Bulk modulus: calculated and measured

cubic Cu2O(SeO3)
- measured: 74.8 GPa (cubic, quoted from earlier high-pressure experiment)
- calculated, r2SCAN+U: 69 GPa
- calculated, r2SCAN: 67.1 GPa

Cu (Fm-3m)
- measured: 137 GPa (300 K)
- measured: 140 GPa (cold-drawn)
- calculated, PBE+rVV10L: 145.9 GPa
- calculated, PBE: 139.5 GPa
- calculated, PBEsol: 165.8 GPa
- calculated, PBE+SOC: 146.2 GPa
- calculated, r2SCAN: 163 GPa
- calculated, OFR2: 164 GPa
- calculated, WC: 169.8 GPa
- calculated, LDA: 190.7 GPa

K2Ce(PO4)2 (P21/c)
- measured: 52 GPa (monoclinic, high-pressure powder XRD)
- calculated, r2SCAN: 56.7 GPa

wurtzite CdSe (P63mc)
- measured: 53 GPa (wurtzite)
- calculated, rVV10: 46.1 GPa
- calculated, PBEsol: 52.13 GPa
- calculated, r2SCAN+D3: 53.6 GPa
- calculated, PBE: 45.08 GPa
- calculated, r2SCAN: 51.51 GPa
- calculated, r2SCANh: 52.6 GPa
- calculated, PBE0: 50.6 GPa
- calculated, HSE06: 50.1 GPa

2H-MoSe2 (P63/mmc)
- measured: 45.7 GPa (2H, high-pressure X-ray diffraction)
- calculated, PBE0: 26 GPa
- calculated, r2SCAN: 35.4 GPa
- calculated, PBEsol: 40.3 GPa
- calculated, r2SCAN+rVV10: 50 GPa
- calculated, PBE: 20.9 GPa
- calculated, PBE+D3, Reuss's bound, as under hydrostatic pressure: 47 GPa
- calculated, LDA: 53.6 GPa
- calculated, PBE+U, Reuss's bound, as under hydrostatic pressure: 1.79 GPa

α-As2Te3 (C2/m)
- measured: 24 GPa (powder, high-pressure X-ray diffraction)
- calculated, r2SCAN+D4: 24 GPa
- calculated, PBE+D3, Reuss's bound, as under hydrostatic pressure: 32.7 GPa
- calculated, LAK: 18.2 GPa
- calculated, PBE0: 15.3 GPa
- calculated, r2SCAN: 18.3 GPa
- calculated, PBE: 14.4 GPa
- calculated, vdW-DF3-opt2: 31.7 GPa
- calculated, PBEsol: 31.1 GPa

CO2-I
- measured: 8 GPa (from measured speeds of sound)
- measured: 6.35 GPa (150 K, adiabatic)
- measured: 6 GPa (I, high-pressure phase, zero-pressure value)
- measured: 6.1 GPa (I)
- calculated, rVV10: 11.19 GPa
- calculated, LDA: 19.24 GPa
- calculated, BEEF-vdW: 9.74 GPa
- calculated, r2SCAN+rVV10: 13 GPa
- calculated, r2SCAN+D3(BJ): 13.1 GPa
- calculated, vdW-DF-cx: 11.27 GPa
- calculated, rev-vdW-DF2: 9.78 GPa
- calculated, r2SCAN: 8 GPa

β-CrO(OH) (Pmn21)
- measured: 191 GPa (300 K, synchrotron X-ray diffraction to 6.2 GPa)
- calculated, r2SCAN+U: 182 GPa
- calculated, PBE: 162 GPa
- calculated, r2SCAN: 182 GPa

spinel HgCr2Se4
- measured: 77.7 GPa (powder, high-pressure equation of state)
- calculated, r2SCAN: 72 GPa

γ-MnO(OH)
- measured: 91 GPa (powder, high-pressure X-ray diffraction to 10.1 GPa)
- measured: 86 GPa (powder, synchrotron X-ray diffraction in a diamond anvil cell to 12.7 GPa)
- measured: 100 GPa (manganite, 300 K, high-pressure powder XRD)
- measured: 82.2 GPa (powder, energy-dispersive XRD in a multi-anvil press)
- calculated, r2SCAN: 108 GPa
- calculated, r2SCAN+U: 109 GPa
- calculated, r2SCAN+rVV10: 117 GPa

fcc Ir (Fm-3m)
- measured: 371 GPa (polycrystal, 298 K)
- measured: 383 GPa (fcc, powder, 300 K, diamond-anvil cell x-ray diffraction)
- measured: 355 GPa
- calculated, PBEsol, Reuss's bound at 300 K, on the crystal relaxed again in that: 376 GPa
- calculated, PBEsol: 389.5 GPa
- calculated, r2SCAN: 379 GPa
- calculated, r2SCAN+D4: 389 GPa
- calculated, LDA: 406.1 GPa
- calculated, LAK: 323.4 GPa
- calculated, HSE06: 399 GPa
- calculated, PBE: 350.6 GPa

Cu3Sn (Cmcm)
- measured: 113.8 GPa (by the pulse-echo method)
- calculated, r2SCAN: 125 GPa

zircon-type HoPO4
- measured: 152 GPa (zircon, single crystal, 300 K, high-pressure single-crystal XRD)
- calculated, r2SCAN: 159 GPa
- calculated, PBE0: 152 GPa
- calculated, vdW-DF3-opt2: 155 GPa
- calculated, HSE06: 151 GPa
- calculated, PBEsol: 155 GPa
- calculated, LDA: 173 GPa
- calculated, revTPSS, Reuss's bound, as under hydrostatic pressure: 141 GPa
- calculated, HSE06, Reuss's bound, as under hydrostatic pressure: 146 GPa

rock-salt LaSb (Fm-3m)
- measured: 71.5 GPa (powder, high-pressure X-ray diffraction)
- calculated, the RPA on the bulk modulus (on r2SCAN's orbitals): 60 GPa
- calculated, PBEsol: 57.36 GPa
- calculated, r2SCAN: 55 GPa
- calculated, LDA: 61 GPa
- calculated, PET-MAD-S 1.6 (machine-learned potential): 46.82 GPa
- calculated, PBE: 52.21 GPa
- calculated, MACE-MPA-0 (machine-learned potential): 49.72 GPa
- calculated, r2SCAN+D4: 56.43 GPa

β-TeO2
- measured: 51.3 GPa (orthorhombic)
- calculated, r2SCAN+rVV10: 36 GPa
- calculated, r2SCAN+D4: 35 GPa
- calculated, r2SCAN: 28 GPa

parascandolaite (KMgF3)
- measured: 75 GPa (cubic perovskite, adiabatic)
- calculated, SevenNet-0 (machine-learned potential): 68.89 GPa
- calculated, PBE: 66.74 GPa